Computed values

## trigonal ordered Sn0.5Ge1.5C (#156), +1.6% biaxial strain in the (0001) plane
PET-OMAD-S (machine-learned potential) results
V/N: 17 Å^3/atom

## monoclinic tungstia (WO3) (#14)
PET-OMat-S (machine-learned potential) results
V/N: 14 Å^3/atom
measured: WO3 (P4/nmm): volume = 13.83 Å³/atom (diffraction)

## monoclinic Zn2Ca3P4 (#12)
SevenNet-0 (machine-learned potential) results
V/N: 21 Å^3/atom

## tetragonal PbLaO2Br (#107), +1% biaxial strain in the (001) plane
MACE-MPA-0 (machine-learned potential) results
V/N: 23 Å^3/atom

## monoclinic ordered Al0.5In0.5As0.25Sb0.75 (#5)
HSE06 results
V/N: 30 Å^3/atom

## zinc-blende beryllium monosulfide (#216), +1% biaxial strain in the (111) plane
PBEsol results
V/N: 14 Å^3/atom

## tetragonal silver metaniobate (AgNbO3) (#99)
r2SCAN results
V/N: 13 Å^3/atom
measured: AgNbO3 (Pbcm): volume = 12.15 Å³/atom (292 K, diffraction)

## tetragonal AgSr2LiO4 (#123), +3% uniaxial strain along [001]
PBEsol results
V/N: 14 Å^3/atom